Task: estimate the HISS result for Zn2GeSiAs4 in I-42m.
Answer: volume 22 Å³/atom

Q: What does r²SCAN give for Sc2ZrPd2Pt in Immm?
A: The mean distance from Pd to its 9 nearest neighbours is 2.847 Å.

Q: What does PBEsol give for LiSnH in P2<sub>1</sub>/m?
A: The calculated band gap is 0.0 eV.

Task: estimate the PET-OMAD-S (machine-learned potential) result for V<sub>2</sub>NP in P6<sub>3</sub>/mmc.
Answer: energy of formation -1.1 eV/atom

Q: What does SevenNet-0 (machine-learned potential) give for CsLaHgBr<sub>6</sub> in P312 (pressure: 1 GPa)?
A: The lowest optical phonon at the zone centre (negative if imaginary) is 18.94 cm⁻¹.

Task: estimate the HISS result for PbCdSSe in P6<sub>3</sub>mc (using the HgCdSSe cell parameters).
Answer: calculated smallest direct gap 1.886 eV

Task: estimate the MACE-MPA-0 (machine-learned potential) result for ordered AgGaSe<sub>0.5</sub>S<sub>0.5</sub>Te in C2 (remark: without LO-TO splitting).
Answer: top optical phonon 280 cm-1

Q: What does PBEsol give for CsHHfF<sub>6</sub> in P1 (remark: doubtful)?
A: The hole mass (harmonic mean over directions) is 6.643 m_e.

Q: What does optB86b-vdW give for In<sub>4</sub>Ga<sub>2</sub>As<sub>3</sub>Sb<sub>3</sub> in P3m1 (remark: doubtful: it includes the strain energy of another functional's geometry)?
A: The energy of formation is -0.1 eV/atom.

Task: estimate the r²SCAN result for HfTi<sub>2</sub>SnC<sub>4</sub> in P3m1 (remark: doubtful).
Answer: lattice thermal conductivity along the c axis at 300 K 20.14 W/(m K)

Q: What does PBEsol give for Mg<sub>2</sub>Zn<sub>2</sub>HfSnO<sub>8</sub> in C2/m?
A: The energy of formation is -2.3 eV/atom.

Q: What does r²SCAN give for Sr<sub>5</sub>Mg in P4/mmm (remark: doubtful: two programs disagree under PBEsol)?
A: The Drude plasma energy (along c) is 2.814 eV and the resistivity times mean free path, ρλ (along c) is 19.75 10⁻¹⁶ Ω m².

Task: estimate the r²SCAN+rVV10 result for magnetite (ferrosoferric oxide) in Fd-3m (ε_[001] = -3%, uniaxial).
Answer: net moment 2.0 μB/atom
In the lab, unstrained Fe3O4 (inverse spinel (magnetite), Fd-3m) shows a saturation moment per atom of 0.581 μB (0 K).

Task: estimate the PBEsol result for CsScS<sub>2</sub> in P-3m1.
Answer: static permittivity 16

Task: estimate the PBE0+SOC result for Ca<sub>2</sub>ThS<sub>4</sub> in Cmmm.
Answer: calculated band gap 4.0 eV

Q: What does PBEsol give for ordered TiSi<sub>0.5</sub>Sn<sub>0.5</sub> in I-4m2 (using the Ti<sub>2</sub>AlSn cell parameters)?
A: The density of states within about 0.2 eV of the Fermi level is 0.837 states/eV per atom, the mean Fermi velocity is 3.005 10⁵ m/s, the Drude plasma energy (mean over directions) is 3.871 eV, the Drude plasma energy (in the basal plane) is 3.728 eV, the Drude plasma energy (along c) is 4.142 eV and the resistivity times mean free path, ρλ (mean over directions) is 12.96 10⁻¹⁶ Ω m².

Q: What does HSE06+D3 give for LiScI<sub>4</sub> in P2/m?
A: The lowest optical phonon at the zone centre (negative if imaginary) is 47.32 cm⁻¹.

Q: What does N12 give for Zn8SeTe7 in P-42m?
A: The energy of formation is -0.4 eV/atom.

Task: estimate the BEEF-vdW result for GaAl2B2As5 in Imm2.
Answer: calculated band gap 0.5 eV

Task: estimate the r²SCAN result for A15 Nb3Sn in Pm-3n (-1% uniaxial strain along [111]).
Answer: calculated band gap 0.0 eV
Experiment gives unstrained Nb3Sn (A15, Pm-3n) a band gap of 0 eV (a metal, no gap).

Task: estimate the PET-OMAD-S (machine-learned potential) result for PdGa<sub>2</sub> in Fm-3m.
Answer: shear modulus (Hill average) 19.55 GPa, Young's modulus (Hill average) 55.23 GPa, elastic constant C11 121.2 GPa, elastic constant C12 97.58 GPa, elastic constant C44 27.36 GPa and Poisson's ratio (Hill average) 0.413

Task: estimate the HSE06 result for Fr2BaSrF6 in Fm-3m (-2% biaxial strain in the (111) plane) (remark: doubtful: the cell may not be fully relaxed).
Answer: calculated smallest direct gap 7.438 eV, energy relative to the unstrained cell 2.861 meV/atom and mean in-plane stress, positive in tension -0.975 GPa

Q: What does PBEsol give for WC-type ruthenium monoboride ((11-20) plane strained biaxially by +3.6%) (remark: without LO-TO splitting)?
A: The top optical phonon is 502 cm-1.

Q: What does PBEsol give for hafnium orthosilicate in P2<sub>1</sub>/m?
A: The volume is 11 Å³/atom.
When HfSiO4 (I41/amd) is measured, the volume is 10.73 Å³/atom (diffraction).